DFT results

| compound | space group | system | theory | remark | result | experiment |
|---|---|---|---|---|---|---|
| tetragonal HgGa₄As₄S | I4̄, tetragonal | - | the study of doping limits (r2SCAN, against HSE06's band edges) | - | p-type doping limit above the valence-band top 0.72 eV; n-type doping limit below the conduction-band bottom 0.39 eV | - |
| Mg2HgZnSe4 | I-42m | - | r2SCAN meta-GGA | - | formation energy -1.00 eV per atom | - |
| tetragonal MgZn₄Se₅ | I4̄, tetragonal | - | a hybrid's calculation of manganese's light (HSE06 ΔSCF on r2SCAN+U's structure, scaled to measurement) | - | energy of Mn²⁺'s emission 2.185 eV | - |
| Bi2Se3 | R-3m | Br on Se's site | a hydrogen-like model (on r2SCAN+rVV10's band mass) | a hydrogen-like estimate | defect's deepest level by HSE06, from the nearer band edge 0.00 eV; Br's donor level below the conduction-band bottom, by HSE06 0.00 eV | - |
| stannite Cu₂ZnSiTe₄ | I4̄2m, tetragonal | - | HSE06 with spin-orbit coupling where it matters, at 300 K | - | density-of-states mass of the holes in HSE06 0.40 mₑ | - |
| monoclinic C₆H₈N₄S(111) | C2/c, monoclinic | - | r2SCAN+rVV10 | - | surface energy 0.21 J/m² | - |
| orthorhombic K₃AuTe | Cmcm, orthorhombic | - | r2SCAN meta-GGA | - | shear modulus 7 GPa; Young's modulus 19 GPa | - |
| chalcopyrite MgSnSb₂ | - | - | r2SCAN meta-GGA | - | volume 34.8 Å³ per atom | - |
| normal spinel magnesium orthostannate | Fd3̄m, cubic | - | r2SCAN+U | - | volume 11.2 Å³ per atom | - |
| Pd6S | P-31c | - | RPBE | - | adsorption energy of O by RPBE 1.326 eV | - |
| Ti3C2 | C2/m | - | r2SCAN meta-GGA | - | magnetic moment 0.00 μB per atom | - |
| CuV2O6 | P-1 | (101) surface | r2SCAN meta-GGA | on (101), C next to Cu, H to Cu and O | barrier to splitting gaseous CH4 in r2SCAN 1.45 eV; barrier to splitting adsorbed CH4 in r2SCAN 1.57 eV; transition-state energy for splitting CH4 in r2SCAN 1.45 eV | - |
| tetragonal Fe₂TeO₆ (iron tellurate) | P4₂/mnm, tetragonal | - | r2SCAN meta-GGA | - | largest atomic moment 3.90 μB; magnetisation 0.00 T; lead of parallel spins over the best other order -128 meV per magnetic atom | ordered moment = 4.19 μB (powder, for Fe, 4.2 K, neutron diffraction) |
| monoclinic SrYPd₂(001) | P2₁/m, monoclinic | - | r2SCAN+rVV10 | - | surface energy 0.83 J/m² | - |
| Mn3Fe3Ge2 | P-6m2 | - | r2SCAN meta-GGA | - | magnetic moment 1.33 μB per atom | - |
| stannite Cu₂BeSnS₄ | - | - | r2SCAN meta-GGA | - | formation energy -0.61 eV per atom | - |